Compound; Space group; System; measured; Theory; Remark; Result
monoclinic CsH2PO4; P21/m; -; -; optB86b-vdW; -; "longitudinal speed of sound 3.50 km/s; transverse speed of sound 1.86 km/s; Debye temperature 245 K"
spinel CdCr2O4; Fd-3m; -; -; LDA; -; formation energy -1.90 eV/atom
tetragonal strontium iron arsenide SrFe2As2; I4/mmm; -; a = 3.92, c = 12.4 Å (tetragonal, 300 K); vdW-DF2; -; "lattice constant a 4.055 Å; lattice constant c 12.746 Å"
chalcocyanite (CuSO4); -; -; -; HSE06+D3; -; theoretical least direct gap 3.94 eV
orthorhombic RbPSe6; Pca21; -; -; vdW-DF2; -; formation energy -0.33 eV/atom
orthorhombic alpha-CuSCN; -; -; volume = 16.53 Å³/atom (diffraction); PBE; -; volume 16.8 Å³/atom
cubic cadmium indium sulfide CdIn2S4; Fd-3m; at the r2SCAN geometry; smallest direct gap = 2.62 eV (spinel, 300 K, allowed transition, optical); evGW0; -; theoretical least direct gap 2.66 eV
CoP3; Im-3; -; volume = 14.33 Å³/atom (diffraction); MS2; -; volume 14.3 Å³/atom
orthorhombic Cs2CdGe3S8; P212121; -; -; RPBE; it relaxed far from the starting structure; formation energy -0.70 eV/atom
wurtzite CdS; -; -; a = 4.135, c = 6.749 Å (hexagonal); MS2; -; "lattice constant a 4.157 Å; lattice constant c 6.749 Å"
orthorhombic yttrium nickel germanide YNiGe3; Cmmm; -; -; r²SCAN+rVV10; -; volume 17.7 Å³/atom
orthorhombic HgCdSBr; Cmmm; -; -; PBEsol; -; formation energy -0.26 eV/atom
orthorhombic MgTe2O5; Pbcn; -; -; r²SCAN0; -; electronic permittivity 3.73
monoclinic K3Ta2AsSe11; Cc; -; -; rev-vdW-DF2; -; "lattice constant a 14.892 Å; lattice constant b 12.915 Å; lattice constant c 9.889 Å; cell angle β 99.99 degrees"
211 MAX phase Nb2AlC; -; -; -; BLYP; -; formation energy -0.50 eV/atom
orthorhombic intermetallic NbNi3; Pmmn; -; volume = 12.44 Å³/atom (diffraction); BLYP; -; volume 12.9 Å³/atom